compound  symmetry  case  method  remark  result  measured
Hf2 O8 Sn1 Ti1  P2  -  SevenNet-0 (machine-learned potential)  -  volume 12.0 Å³ per atom  -
CoO  P42/mmc  -  GGA-PBEsol  -  magnetic moment 0.23 μB per atom  -
Ge3 Ni3 Pt1 Si1  Pm  under biaxial strain of +0.8% in the (001) plane  GGA-PBE  -  volume 14.4 Å³ per atom  -
GeSiC2  R3m  -  GGA-PBEsol  -  lattice constant a 3.155 Å; lattice constant c 15.46 Å; density 4.662 g/cm³; mean distance to the nearest neighbour 1.905 Å; shortest distance from Ge to its first shell of neighbours 1.948 Å; longest distance from Ge to its first shell of neighbours 1.988 Å  -
layered hexagonal AlN  -  initial structure: P63/mmc  GW (G0W0 from PBE)  -  calculated smallest direct gap 4.929 eV  AlN (F-43m): smallest direct gap = 5.93 eV (film, spectroscopic ellipsometry)
Mn1 Te1  -  two-dimensional structure  GGA-PBE  not the ground state  density of states within about 0.2 eV of the Fermi level 0.634 states/eV per atom; spin polarisation near the Fermi level 52.63 %; largest spin moment on one atom 1.623 μB  -
double perovskite LiLa2RuO6  -  under biaxial strain of -2.25% in the (010) plane  HSE06@PBE  -  largest spin moment on one atom 1.902 μB  unstrained LiLa2RuO6 (P21/c): ordered moment = 2.2 μB (for Ru, give or take 0.2, by neutron diffraction)
ordered Si0.25Ge0.75O2  Immm  -  GGA-PBEsol  -  lowest optical phonon at the zone centre (negative if imaginary) 167.3 cm⁻¹; mean electronic relative permittivity 4.120; long-wavelength refractive index (mean over directions) 2.030  -
Al2 Co2 Cu1  I4/mmm  -  LAK  doubtful: it includes the strain energy of another functional's geometry  formation energy -0.22 eV per atom  -
rhombohedral MoS2  -  under biaxial strain of +1% in the (0001) plane  GGA-PBE  -  hole mass (harmonic mean over directions) 0.633 m_e  unstrained MoS2 (2H, P63/mmc): hole mass = 0.8 m_e (in the basal plane, 20 K, ARPES)
ordered W0.5Mo0.5O3  P4cc  -  HSE06@PBE  -  calculated band gap 2.43 eV  -
beta-Si3N4  -  under biaxial strain of -0.8% in the (10-10) plane  MACE-MPA-0 (machine-learned potential)  -  volume 10.5 Å³ per atom  unstrained Si3N4 (P63/m): volume = 10.40 Å³/atom (295 K, diffraction)
ordered In0.75Al0.25P0.75As0.25  Aem2  -0.5% [010] uniaxial strain  GGA-PBEsol  -  lattice constant a 8.241 Å; lattice constant b 8.179 Å; lattice constant c 11.64 Å; density 4.565 g/cm³; mean distance to the nearest neighbour 2.447 Å; shortest distance from In to its first shell of neighbours 2.536 Å  -
ordered MgS0.5Se0.5  P3m1  -  GGA-PBEsol  -  shear modulus (Hill average) 16.16 GPa; Young's modulus (Hill average) 43.98 GPa; elastic constant C11 76.21 GPa; elastic constant C12 44.99 GPa; elastic constant C13 37.07 GPa  -
Mo1 S1 Se1  P-6m2  -2.4% [1-100] uniaxial strain  CHGNet 0.3.0+D3(BJ) (machine-learned potential)  without LO-TO splitting  highest zone-center phonon 432 cm⁻¹  Mo1 S1 Se1 (P3m1): highest zone-centre phonon = 442 cm⁻¹ (film, 1 layer, 10 K, Raman)
Mo1 Nb1 S1 Se1 Te2  P3m1  -  rev-vdW-DF2  -  density of states within about 0.2 eV of the Fermi level 0.618 states/eV per atom  -
Al2 O6 Pb1 Zr1  P4/mmm  -  GGA-PBEsol  -  electron effective mass 0.68 electron masses  -
Al3 Cu1 Ni1 Pt1  P3m1  -  EAM (force field)  -  elastic constant C11 140.4 GPa; elastic constant C12 83.43 GPa; elastic constant C13 59.95 GPa; elastic constant C33 181.9 GPa; elastic constant C44 10.52 GPa  -
ordered PbHf0.5Ti0.5O3  P4mm  -  GGA-PBEsol  without LO-TO splitting  highest zone-center phonon 777 cm⁻¹  -
Hf1 Li2 Mo1 O6  C2  under biaxial strain of -0.8% in the (010) plane  PBE0@PBE  -  calculated smallest direct gap 5.237 eV  -
Al1 As3 Ga2  Imm2  -0.8% [010] uniaxial strain  GGA-PBEsol  -  electron effective mass 0.04 electron masses  -
ordered AlP0.5As0.5  P3m1  external pressure of 0.5 GPa  GW (G0W0 from PBEsol)  -  calculated smallest direct gap 2.549 eV  -
CaCrBO4  Ccc2  -  PBE+U  -  lattice constant a 8.412 Å; lattice constant b 16.01 Å; lattice constant c 5.768 Å  -
Cs2 F6 Pd1  Fm-3m  -1% [111] uniaxial strain  r2SCAN meta-GGA  -  energy relative to the unstrained cell 0.237 meV/atom; uniaxial stress, positive in tension -0.214 GPa  -
As2 Sr1 Zr1  R-3m  -  GGA-PBEsol  -  calculated band gap 0.00 eV  -
As1 Mg2 Te2  P6_3/mmc  -  PET-OMat-S (machine-learned potential)  doubtful: it includes the strain energy of another functional's geometry  formation energy -0.27 eV per atom  -
In6 S7  P2_1/m  -  GGA-PBEsol  -  volume 22.6 Å³ per atom  volume = 22.86 Å³/atom (diffraction)
C1 N3 Ta2 W2  Imm2  under uniaxial strain of +2.4% in the [100] direction, other dimensions fixed  r2SCAN meta-GGA  -  density of states within about 0.2 eV of the Fermi level 0.239 states/eV per atom; energy relative to the unstrained cell 12.48 meV/atom; uniaxial stress, positive in tension 15.57 GPa  -
Lu1 O4 Ta1  P2/c  -  HSE06@PBE  -  calculated band gap 6.30 eV  -
ordered ZnS0.5Se0.5  Pmn2_1  under biaxial strain of +0.8% in the (010) plane  Stillinger-Weber (force field)  -  energy relative to the unstrained cell 1.074 meV/atom; mean in-plane stress, positive in tension 1.008 GPa  -
In1 Te1  -  two-dimensional structure  DFT-LDA  -  mean in-plane Young's modulus of the sheet 45.28 N/m  -
Ti2Ga  P63/mmc  +2% uniaxial strain along [11-20]  GGA-PBEsol  -  density of states within about 0.2 eV of the Fermi level 1.171 states/eV per atom; energy relative to the unstrained cell 3.719 meV/atom; uniaxial stress, positive in tension 3.736 GPa  -